AlIn5N3P3 [No. 156] was studied in DFT-LDA, where its N(E) within ~0.4 eV of EF equals 0.067 states/eV per atom.

Within HSE, Rh3RuSr8 [No. 221] is found to have a N(E) within ~0.4 eV of EF of 0.624 states/eV per atom, a G_VRH of 11.06 GPa, a VRH-averaged elastic modulus E of 29.81 GPa, an elastic stiffness coefficient c11 of 79.71 GPa, an elastic stiffness coefficient c12 of 9.07 GPa and an elastic stiffness coefficient c44 of 3.70 GPa.

Within AM05, Al2InPd9 [No. 71] is found to have a N(E) within ~0.4 eV of EF of 0.573 states/eV per atom.

Co2Ga3Ni [No. 123] was studied in AM05, where its N(E) within ~0.4 eV of EF equals 0.532 states/eV per atom.

RhRuSn4 [No. 97] was studied in r²SCAN+D3(BJ) (remark: doubtful), where its N(E) within ~0.4 eV of EF equals 0.425 states/eV per atom and its E_mix (ref. RuSn2 and RhSn2, both I4/mcm) equals -8.488 meV atom⁻¹.

Within GAM, AlBa2GaSn2Zn4 [No. 38] is found to have a N(E) within ~0.4 eV of EF of 0.366 states/eV per atom and an E_mix (ref. BaZn2AlSn and BaZn2GaSn, both I4mm) of -1.678 meV atom⁻¹.

Within r²SCAN, In2N2P3Sc3 [No. 12] is found to have a N(E) within ~0.4 eV of EF of 0.139 states/eV per atom.

Au4Pt5 [No. 139] was studied in SCAN, where its N(E) within ~0.4 eV of EF equals 0.849 states/eV per atom.

GaIr2SiSr2 [No. 99] was studied in TPSS, where its N(E) within ~0.4 eV of EF equals 0.483 states/eV per atom.

AgGa2HgLa [No. 22] was studied in GGA-PBEsol, where its N(E) within ~0.4 eV of EF equals 0.406 states/eV per atom and its maximum phonon frequency at Γ (simulation cell) equals 241.9 cm⁻¹.

Within r²SCAN, Al2C4Mo3Nb3 [No. 156] is found to have a N(E) within ~0.4 eV of EF of 0.555 states/eV per atom.

Within r²SCAN, Cu3HgTi4 [No. 139] (remark: doubtful: the cells may be in different spin or electronic states, so their differences needn't come from the stated change) is found to have a N(E) within ~0.4 eV of EF of 1.107 states/eV per atom and an E_mix (ref. TiHg and TiCu, both P4/mmm) of 59.31 meV atom⁻¹.

CLa2SnSr [No. 123] was studied in rev-vdW-DF2, where its N(E) within ~0.4 eV of EF equals 0.386 states/eV per atom.

Within MS-B86bl, Ga2Ir [No. 71] is found to have a N(E) within ~0.4 eV of EF of 0.406 states/eV per atom.

Ag4CaSr5Zn2 [No. 12] was studied in BEEF-vdW, where its N(E) within ~0.4 eV of EF equals 0.759 states/eV per atom.

Within BEEF-vdW, AlCrCu [No. 129] is found to have a N(E) within ~0.4 eV of EF of 0.486 states/eV per atom.

O2Ru [No. 205] was studied in r²SCAN, where its N(E) within ~0.4 eV of EF equals 0.508 states/eV per atom, its G_VRH equals 164.2 GPa, its VRH-averaged elastic modulus E equals 418.8 GPa, its elastic stiffness coefficient c11 equals 506.5 GPa, its elastic stiffness coefficient c12 equals 213.0 GPa and its elastic stiffness coefficient c44 equals 176.9 GPa. Experimentally, it has a C44 of 144 GPa (Brillouin scattering).

Pd3V [No. 123] was studied in r²SCAN, where its N(E) within ~0.4 eV of EF equals 0.928 states/eV per atom and its maximum phonon frequency at Γ (simulation cell) equals 266.8 cm⁻¹.

Hg2LaMg2 [No. 69] was studied in HSE, where its N(E) within ~0.4 eV of EF equals 0.589 states/eV per atom and its maximum phonon frequency at Γ (simulation cell) equals 256.3 cm⁻¹.

Within DFT-LDA, NNb3P3Ta [No. 8] is found to have a N(E) within ~0.4 eV of EF of 0.226 states/eV per atom.

Within GGA-PBEsol, Cu3Ga [No. 221] is found to have a N(E) within ~0.4 eV of EF of 0.298 states/eV per atom.

Within PBEsol+SOC, Pt4Au [I4/m] is found to have a N(E) within ~0.4 eV of EF of 1.186 states/eV per atom.

Al2NP [No. 123] was studied in HSE, where its N(E) within ~0.4 eV of EF equals 0.117 states/eV per atom and its maximum phonon frequency at Γ (simulation cell) equals 560.9 cm⁻¹.

Within GGA-PBEsol, Cu4AlGaS6 [Cm] (-1.2% biaxial strain in the (001) plane) is found to have a N(E) within ~0.4 eV of EF of 0.483 states/eV per atom, an E(ε) − E(0) of 2.495 meV atom⁻¹ and an average in-plane normal stress (+ tensile, − compressive) of -1.877 GPa.